| compound | symmetry | system | functional | remark | result | expt. |
|---|---|---|---|---|---|---|
| NaSnP | P63mc | - | HSE06 | - | theoretical maximum gap around the Fermi energy 1.101 eV; theoretical energy gap between occupied and unoccupied states 1.101 eV | band gap = 0.95 eV (powder, diffuse reflectance) |
| alpha-quartz SiO2 | P3221 | (0001) surface, 10.9 Å film | LDA | doubtful: it includes the strain energy of another functional's geometry | surface energy 2.55 J m⁻² | SiO2 (quartz, P3121): mean surface energy = 0.78 J/m² (powder) |
| tetragonal Ga₄HfTi | I4̄m2, tetragonal | neutral Hf-on-Ga antisite (next to 6 Ga, 2 Hf and 4 Ti), 24-atom simulation cell | PBEsol | - | electronic DOS in a window of about ±0.4 eV centered on the Fermi energy 0.452 states/eV per atom | - |
| trigonal Pb₂SeSnTe₂ | P3̄m1, trigonal | - | r2SCAN | - | V/N 32.2 Å^3/atom | - |
| ZnSnO3 | C2/m | - | MACE-MPA-0 (machine-learned potential) | - | VRH shear modulus G 34.93 GPa; E_VRH 90.94 GPa; polycrystalline Poisson's ratio ν (Hill average) 0.302; polycrystalline longitudinal elastic wave velocity vl 4.748 km/s; polycrystalline transverse sound velocity 2.529 km/s; Debye temperature from elastic constants 348.1 K | - |
| trigonal MnNb₂ | P3̄m1, trigonal | (0001)-oriented surface, thickness t = 8.5 Å | PBE | doubtful | E_vac − EF 3.62 eV | - |
| trigonal Hg₂MgS₃ | P3m1, trigonal | (112̄0)-oriented surface, thickness t = 8.2 Å | HSE06@PBE | - | theoretical smallest valence-to-conduction band gap at the same k-point 2.221 eV | - |
| orthorhombic HfO₄Sn | Cmmm, orthorhombic | (010)-oriented surface, thickness t = 3.4 Å | SevenNet-0 (machine-learned potential) | - | surface energy 1.70 J m⁻² | - |
| tetragonal Al₄CuRu | P4/mmm, tetragonal | (101)-oriented surface, thickness t = 10.0 Å | PBEsol | - | average nearest-neighbor distance 2.466 Å; separation of the film's two opposite outermost atomic planes 7.981 Å; smallest interatomic separation 2.417 Å | - |
| Nb2HfO6 | P42/mnm | neutral Hf vacancy, 36-atom cell, from the pure elements | PET-OMat-S (machine-learned potential) | - | defect formation energy 4.09 eV | - |
| 1T-NbSe₂ | - | 2D form, thickness of 4 layers | PBE+D3(BJ) | - | E_vac − EF 4.97 eV | NbSe2 (P63/mmc): work function = 5.9 eV |
| monoclinic PtS₂SnTe₂ | Cm, monoclinic | As dopant on a Te site (site 3 of 3), sublattice concentration 1/8 | PBE | - | theoretical energy gap between occupied and unoccupied states 0.000 eV | - |
| HfSi2N4 | Pm | - | PBE | - | average electron effective mass 0.60 mₑ | - |
| rock-salt NZr | Fm3̄m, cubic | (001)-oriented surface, thickness t = 15.9 Å | r2SCAN | doubtful: it includes the strain energy of another functional's geometry | surface energy 1.53 J m⁻² | - |
| monoclinic Al₄Ni₃ | C2/m, monoclinic | (001)-oriented surface, thickness t = 13.6 Å | vdW-DF2 | doubtful: it includes the strain energy of another functional's geometry | surface energy 1.10 J m⁻² | - |
| β-brass (CuZn) | Pm-3m | (110) surface, 8.4 Å film | r2SCAN+D3(BJ) | doubtful: it includes the strain energy of another functional's geometry | surface energy 1.76 J m⁻² | - |
| SrPd2Ge2 | I4/mmm | (100) surface, 6.6 Å film | PET-OMAD-S (machine-learned potential) | - | surface energy 0.92 J m⁻² | - |
| cubic I₄KNa₃ | Pm3̄m, cubic | S dopant on an I site (next to 6 Na), sublattice concentration 1/16 | HSE06+D3(BJ) | - | cell spin magnetic moment 1 μ_B; maximum local spin moment 0.493 μ_B | - |
| trigonal Br₂ClISr₂ | P3m1, trigonal | - | PET-OMAD-S (machine-learned potential) | doubtful: the cell and its end members may not have kept one structure | enthalpy of mixing ΔH_mix from the P6̄m2 end members Sr₂Br₃I and Sr₂Cl₃I 10.28 meV/atom | - |
| MgZnO2 | Cm | (010) surface, 4.9 Å film | LDA | - | electron affinity 3.85 eV | - |
| tetragonal As₂CdMg₂ | P4̄m2, tetragonal | - | MACE-MPA-0 (machine-learned potential) | - | VRH shear modulus G 21.59 GPa; E_VRH 57.00 GPa; elastic tensor component C11 87.86 GPa; elastic tensor component C12 32.74 GPa; elastic tensor component C13 35.72 GPa; elastic tensor component C33 90.30 GPa | - |
| Na2Li2TeSe | R3m | (11-20) surface, 11.8 Å film | PBE | - | VBM depth below vacuum 4.40 eV | - |
| orthorhombic MoTe₄W | Pmn2₁, orthorhombic | - | PBE+D3(BJ) | - | electronic DOS in a window of about ±0.4 eV centered on the Fermi energy 0.330 states/eV per atom | - |
| MnAsO3 | R3m | (11-20) surface, 10.9 Å film | PBEsol | - | average nearest-neighbor distance 1.853 Å; separation of the film's two opposite outermost atomic planes 10.57 Å; smallest interatomic separation 1.785 Å | - |
| rhombohedral CaGe₂MgSi₂ | R3m, rhombohedral | (112̄0)-oriented surface, thickness t = 7.7 Å | r2SCAN | doubtful: it includes the strain energy of another functional's geometry | surface energy 0.93 J m⁻² | - |
| Nb | - | neutral H in an interstitial position, 32-atom simulation cell | r2SCAN | - | electronic DOS in a window of about ±0.4 eV centered on the Fermi energy 1.262 states/eV per atom | - |
| monoclinic Ge₂SeTe | P2₁/m, monoclinic | 2D form, thickness of 2 layers | LDA | doubtful: the cells may differ in a second way, such as a distortion that only some of them made, so their differences needn't come from the stated change | electron affinity 4.00 eV | - |
| rhombohedral In₂SeTe | R3m, rhombohedral | - | PBE+D3(BJ) | - | unit-cell parameter a 4.187 Å; length of lattice vector c 25.39 Å; mass per unit volume 5.638 g/cm³; average nearest-neighbor distance 2.756 Å; mean interlayer distance 8.463 Å | - |
| monoclinic AgPS₃ | C2/m, monoclinic | (010)-oriented surface, thickness t = 6.7 Å | RPBE | - | VBM depth below vacuum 5.46 eV | - |
| HfSSe₃Zr | - | 2D form | PBEsol | - | VBM depth below vacuum 5.62 eV | - |
| delta3-MoN | - | neutral He in an interstitial position, 32-atom supercell, N-rich conditions | r2SCAN | - | defect formation energy 4.32 eV | - |
| monoclinic HfNbO₄ | Pc, monoclinic | - | PET-MAD-S 1.6 (machine-learned potential) | - | B0 223 GPa | - |